1. Hg2ZnTe3 (P3m1): Stillinger-Weber (force field) elastic stiffness c44 13.20 GPa, ν_VRH 0.344, speed of sound (longitudinal, polycrystalline) 3.029 km s⁻¹, vt (polycrystal) 1.477 km s⁻¹, Debye temperature from elastic wave velocities 155.9 K
2. wurtzite CdO (P63mc): DFT-LDA (remark: doubtful) elastic stiffness c44 16.51 GPa, ν_VRH 0.436, speed of sound (longitudinal, polycrystalline) 4.387 km s⁻¹, vt (polycrystal) 1.476 km s⁻¹, Debye temperature from elastic wave velocities 199.1 K [experiment: CdO (NaCl structure, Fm-3m): Debye temperature = 255 K (diffraction, neutral-atom scattering factors, X-ray Debye-Waller factors)]
3. face-centered cubic Ir: GGA-PBEsol elastic stiffness c44 285.1 GPa, ν_VRH 0.243, speed of sound (longitudinal, polycrystalline) 5.614 km s⁻¹, vt (polycrystal) 3.271 km s⁻¹, Debye temperature from elastic wave velocities 447.4 K [experiment: C44 = 256 GPa (single crystal, 300 K), Poisson's ratio = 0.26 (fcc, 298 K, annealed), longitudinal speed of sound = 5.38 km/s (298 K), transverse speed of sound = 3.29 km/s (polycrystal), Debye temperature = 425 K (A1)]
4. HfTaC2 (P4/mmm): PET-OMAD-S (machine-learned potential) elastic stiffness c44 128.0 GPa, ν_VRH 0.240, speed of sound (longitudinal, polycrystalline) 5.959 km s⁻¹, vt (polycrystal) 3.484 km s⁻¹, Debye temperature from elastic wave velocities 509.6 K
5. TiP (Fm-3m): DFT-LDA elastic stiffness c44 61.65 GPa, ν_VRH 0.247, speed of sound (longitudinal, polycrystalline) 7.877 km s⁻¹, vt (polycrystal) 4.563 km s⁻¹, Debye temperature from elastic wave velocities 615.9 K
6. InAl4 (R-3m): PET-OMat-S (machine-learned potential) elastic stiffness c44 7.52 GPa
7. Be12Zr (I4/mmm, #139): PET-OMat-S (machine-learned potential) elastic stiffness c44 115.0 GPa, ν_VRH 0.112, speed of sound (longitudinal, polycrystalline) 10.05 km s⁻¹, vt (polycrystal) 6.641 km s⁻¹, Debye temperature from elastic wave velocities 1037 K
8. Ce2Co2AlAs (P4mm, #99): PET-OMat-S (machine-learned potential) elastic stiffness c44 4.86 GPa
9. Ti4ZrN5 (R-3m, #166): PET-OMat-S (machine-learned potential) elastic stiffness c44 167.5 GPa, ν_VRH 0.263, speed of sound (longitudinal, polycrystalline) 8.910 km s⁻¹, vt (polycrystal) 5.052 km s⁻¹, Debye temperature from elastic wave velocities 773.2 K
10. trigonal Mg3Bi2: GGA-PBEsol elastic stiffness c44 13.82 GPa, ν_VRH 0.330, speed of sound (longitudinal, polycrystalline) 3.210 km s⁻¹, vt (polycrystal) 1.619 km s⁻¹, Debye temperature from elastic wave velocities 178.9 K [experiment: longitudinal speed of sound = 3.12 km/s (polycrystal, resonant ultrasound spectroscopy), transverse speed of sound = 1.52 km/s, Debye temperature = 175 K (single crystal, calorimetric, T^3 term of low-temperature heat capacity)]
11. Mg5S3Se2 (R3m, #160): PET-MAD-S 1.6 (machine-learned potential) elastic stiffness c44 16.88 GPa, ν_VRH 0.335, speed of sound (longitudinal, polycrystalline) 5.540 km s⁻¹, vt (polycrystal) 2.760 km s⁻¹, Debye temperature from elastic wave velocities 319.1 K
12. Hg2Zn2S3Se (P3m1, #156): GGA-PBEsol (remark: doubtful) elastic stiffness c44 16.50 GPa, ν_VRH 0.364, speed of sound (longitudinal, polycrystalline) 3.717 km s⁻¹, vt (polycrystal) 1.716 km s⁻¹, Debye temperature from elastic wave velocities 202.4 K
13. Zn2SeTe (P3m1, #156): PET-MAD-S 1.6 (machine-learned potential) elastic stiffness c44 22.04 GPa, ν_VRH 0.287, speed of sound (longitudinal, polycrystalline) 4.002 km s⁻¹, vt (polycrystal) 2.187 km s⁻¹, Debye temperature from elastic wave velocities 246.3 K
14. Ga4AlP2As3 (I-4m2, #119): GFN1-xTB (tight binding) elastic stiffness c44 42.07 GPa
15. Mg2Sb (I4/mmm, #139): PET-OMAD-S (machine-learned potential) elastic stiffness c44 9.13 GPa, ν_VRH 0.335, speed of sound (longitudinal, polycrystalline) 4.092 km s⁻¹, vt (polycrystal) 2.037 km s⁻¹, Debye temperature from elastic wave velocities 238.9 K
16. Ga4PAs2Sb (R3m, #160): GFN1-xTB (tight binding) elastic stiffness c44 23.29 GPa, ν_VRH 0.308, Vickers hardness predicted by an empirical model 3.901 GPa, speed of sound (longitudinal, polycrystalline) 4.379 km s⁻¹, vt (polycrystal) 2.305 km s⁻¹, Debye temperature from elastic wave velocities 263.1 K